DFT results

Task: estimate the EAM (force field) result for fluorite-type Al₂Cu (Fm-3m, cubic).
Answer: lowest optical phonon at the zone centre (negative if imaginary) 320.6 cm⁻¹

Task: estimate the PET-MAD-S 1.6 (machine-learned potential) result for GaAl₃N₄ (Pmm2, orthorhombic).
Answer: lowest optical phonon at the zone centre (negative if imaginary) 188.8 cm⁻¹

Q: What does PBEsol give for elpasolite Cs2LiLaCl6 (Fm-3m) (+0.75% shear strain between [001] and [110])?
A: The lowest optical phonon at the zone centre (negative if imaginary) is 12.67 cm⁻¹, the mean electronic relative permittivity is 3.025 and the long-wavelength refractive index (mean over directions) is 1.739.

Task: estimate the PET-OMat-S (machine-learned potential) result for TiSi (Cmmm, orthorhombic) (+3% biaxial strain in the (001) plane).
Answer: lowest optical phonon at the zone centre (negative if imaginary) 147.2 cm⁻¹

Task: estimate the PET-MAD-S 1.6 (machine-learned potential) result for InAl2 (P-3m1).
Answer: lowest optical phonon at the zone centre (negative if imaginary) 51.47 cm⁻¹

Task: estimate the PET-MAD-S 1.6 (machine-learned potential) result for SiGe (R-3m, rhombohedral) (+1% biaxial strain in the (0001) plane).
Answer: lowest optical phonon at the zone centre (negative if imaginary) 80.91 cm⁻¹

Q: What does r2SCAN give for Tl (P63/mmc) (remark: doubtful: the k-mesh, or the interpolation on it, may be too coarse)?
A: The lowest optical phonon at the zone centre (negative if imaginary) is 30.82 cm⁻¹.

Task: estimate the r2SCAN result for HfNi₂ (Fd-3m, cubic) (on the lattice of HfZn2).
Answer: lowest optical phonon at the zone centre (negative if imaginary) -29.69 cm⁻¹

Task: estimate the PBE result for moissanite-6H (SiC).
Answer: lowest optical phonon at the zone centre (negative if imaginary) 140.5 cm⁻¹, mean electronic relative permittivity 7.111, long-wavelength refractive index (mean over directions) 2.667 and birefringence (extraordinary less ordinary index) 0.045
Experimentally, it has an electronic permittivity of 6.7 (6H, 300 K), a refractive index of 2.67 (α, 6H) and a size of the birefringence of 0.043 (6-layer polytype, at 589 nm, Thibault's sodium-light value).

Task: estimate the PBEsol result for RbCuTiN₂ (P-4m2, tetragonal).
Answer: lowest optical phonon at the zone centre (negative if imaginary) 66.52 cm⁻¹

Task: estimate the SevenNet-l3i5 (machine-learned potential) result for TiMoN2 (P63/mmc) (at 8 GPa).
Answer: lowest optical phonon at the zone centre (negative if imaginary) -121.4 cm⁻¹

Q: What does PET-OMAD-S (machine-learned potential) give for a 2D sheet of Ca₂CuO₂Br₂ (+0.8% biaxial strain in its plane)?
A: The lowest optical phonon at the zone centre (negative if imaginary) is 54.17 cm⁻¹.